DFT results

We ran r2SCAN+U on VMgF$_6$ [C2/m, No. 12] and found that its m*$_h$,a is 12 m_e and its hole effective mass along [010] is 35 m_e.
When Sn$_2$Co$_2$NbTa [Pm, No. 6] is calculated with r2SCAN, the hole effective mass along [010] is 1.4 m_e, the m*$_h$,a is 1.4 m_e and the hole effective mass m$_h$* normal to the (001) plane is 1.4 m_e.
When Cs2LiWF6 [Pmmn] is calculated with r2SCAN+U, the hole effective mass along [010] is 11 m_e, the m*$_h$,a is 22 m_e and the hole effective mass along the c axis is 25 m_e.
We ran r2SCAN on LiSm2OsO6 [P21/c] and found that its hole mass 4° off the ab-plane normal is 2.2 m_e, its hole effective mass along [010] is 3.3 m_e and its effective mass of holes at 4° to the a-axis is 4.1 m_e.
We ran r2SCAN+rVV10 on BiCa$_2$At [R-3m, No. 166] and found that its hole effective mass m$_h$* in the (001) plane is 0.87 m_e and its hole effective mass along the c axis is 1.8 m_e.
We ran r2SCAN on PtAc$_2$BaO$_5$ [P4/mbm, No. 127] and found that its hole effective mass m$_h$* in the (001) plane is 4.8 m_e and its hole effective mass along the c axis is 1.5 m_e.
When Mn6O7F5 [P1] is calculated with r2SCAN+U, the hole effective mass m$_h$* at 11° from [010] is 1.2 m_e and the effective mass of holes at 11° to the bc-plane normal is 2.2 m_e.
When ZnLi$_2$At$_4$ [I-42m, No. 121] is calculated with r2SCAN+rVV10, the hole effective mass m$_h$* in the (001) plane is 1.4 m_e and the hole effective mass along the c axis is 1.3 m_e.
When C$_7$H$_7$NO$_2$ [P2$_1$, No. 4] is calculated with r2SCAN+rVV10, the hole effective mass along [010] is 1.5 m_e and the effective mass of holes at 3° to the c-axis is 14 m_e.
When C$_{24}$H$_{10}$Cr$_2$F$_4$O$_{10}$P$_2$ [P-1, No. 2] is calculated with r2SCAN+rVV10, the effective mass of holes at an angle of 15° to [1−10] is 12 m_e and the effective mass of holes at an angle of 10° to [110] is 37 m_e.
When La$_2$CaO$_4$ [Pnma, No. 62] is calculated with r2SCAN, the m*$_h$,a is 1.7 m_e, the hole effective mass along [010] is 1.8 m_e and the hole effective mass along the c axis is 5.3 m_e.
We ran r2SCAN+U+rVV10 on V$_2$TlCs$_3$Br$_9$ [C2/m, No. 12] and found that its m$_h$* along [101] is 13 m_e and its effective mass of holes at an angle of 17° to [10−1] is 49 m_e.
When TcCl3 [C2/m] is calculated with r2SCAN+rVV10, the hole effective mass along [010] is 4.6 m_e and the m*$_h$,a is 9.2 m_e.
We ran r2SCAN+rVV10 on C9H6CoN6O2 [C2/m] and found that its hole effective mass along [010] is 25 m_e and its effective mass of holes at 3° to the c-axis is 33 m_e.
We ran r2SCAN on YbF$_3$ (ytterbium trifluoride) [Pnma, No. 62] and found that its m*$_h$,a is 49 m_e.
When Mo$_2$PuAgO$_8$ [I-4, No. 82] is calculated with r2SCAN, the hole effective mass m$_h$* in the (001) plane is 27 m_e.
We ran r2SCAN on Na2Ba2UO2S4 [P-1] and found that its effective mass of holes at an angle of 5° to [1−10] is 1.7 m_e, its effective mass of holes at an angle of 19° to [11−1] is 4.3 m_e and its effective mass of holes at an angle of 12° to [111] is 6.4 m_e.
When wurtzite-derived beryllium silicon nitride is calculated with r2SCAN, the hole effective mass along the c axis is 1.0 m_e, the hole effective mass along [010] is 2.2 m_e and the m*$_h$,a is 2.6 m_e.
When Co$_4$SrBa$_3$O$_{12}$ [Pmm2, No. 25] is calculated with r2SCAN+U, the hole effective mass along [010] is 1.6 m_e and the m*$_h$,a is 4.2 m_e.
When CrNa$_2$H$_2$F$_8$ [C2/m, No. 12] is calculated with r2SCAN+U, the effective mass of holes at 10° to the c-axis is 9.1 m_e, the hole effective mass along [010] is 26 m_e and the effective mass of holes at 10° to the bc-plane normal is 29 m_e.
When GaYPo$_2$ [R-3m, No. 166] is calculated with r2SCAN+rVV10, the hole effective mass m$_h$* in the (001) plane is 0.14 m_e and the hole effective mass along the c axis is 0.18 m_e.
When C$_5$H$_3$CdN$_5$O$_2$ [P2$_1$/c, No. 14] is calculated with r2SCAN+rVV10, the hole effective mass along the c axis is 3.8 m_e, the hole effective mass along [010] is 8.9 m_e and the hole effective mass along a* is 36 m_e.
When ThCs$_2$Br$_4$Cl$_2$ [C2/m, No. 12] is calculated with r2SCAN+rVV10, the hole effective mass along [010] is 1.1 m_e and the hole effective mass along the c axis is 1.2 m_e.
We ran r2SCAN+rVV10 on C4H12N6O3 [P-1] and found that its effective mass of holes at an angle of 10° to [011] is 3.0 m_e, its effective mass of holes at an angle of 16° to [1−10] is 6.3 m_e and its effective mass of holes at an angle of 14° to [11−1] is 11 m_e.
When FrNa$_2$Be$_6$B$_5$O$_{15}$ [C2, No. 5] is calculated with r2SCAN, the effective mass of holes at an angle of 12° to [10−1] is 6.3 m_e, the hole mass 20° off the ab-plane normal is 15 m_e and the hole effective mass along [010] is 34 m_e.
We ran r2SCAN+rVV10 on TiS$_3$ (titanium trisulphide) [Cmcm, No. 63] and found that its m*$_h$,a is 0.44 m_e, its hole effective mass along the c axis is 0.70 m_e and its hole effective mass along [010] is 2.6 m_e. Measurements on TiS3 (P21/m) find a hole mass of 0.95 m_e (along b, nano-ARPES) and a hole mass of 0.37 m_e (along a, nano-ARPES).
We ran r2SCAN on Y$_2$OS$_2$ [P2$_1$/c, No. 14] and found that its effective mass of holes at 11° to the c-axis is 0.55 m_e, its effective mass of holes at 11° to the bc-plane normal is 2.8 m_e and its hole effective mass along [010] is 2.9 m_e.
We ran r2SCAN on HoErAg2Se4 [Cmm2] and found that its hole effective mass along the c axis is 0.57 m_e, its m*$_h$,a is 0.58 m_e and its hole effective mass along [010] is 0.58 m_e.
We ran r2SCAN on NpCuPb$_2$S$_5$ [Cmc2$_1$, No. 36] and found that its m*$_h$,a is 1.0 m_e, its hole effective mass along the c axis is 1.3 m_e and its hole effective mass along [010] is 2.2 m_e.
We ran r2SCAN+rVV10 on CdCaBaAs$_2$ [Cmc2$_1$, No. 36] and found that its hole effective mass along the c axis is 0.32 m_e, its m*$_h$,a is 0.51 m_e and its hole effective mass along [010] is 0.88 m_e.
We ran r2SCAN on LiTeF$_5$ [Cc, No. 9] and found that its effective mass of holes at 2° to the c-axis is 4.4 m_e, its effective mass of holes at 2° to the bc-plane normal is 7.8 m_e and its hole effective mass along [010] is 17 m_e.
We ran r2SCAN on Li$_2$NaBO$_3$ [P2$_1$/c, No. 14] and found that its effective mass of holes at 9° to the c-axis is 9.5 m_e, its hole effective mass along [010] is 16 m_e and its effective mass of holes at 9° to the bc-plane normal is 23 m_e.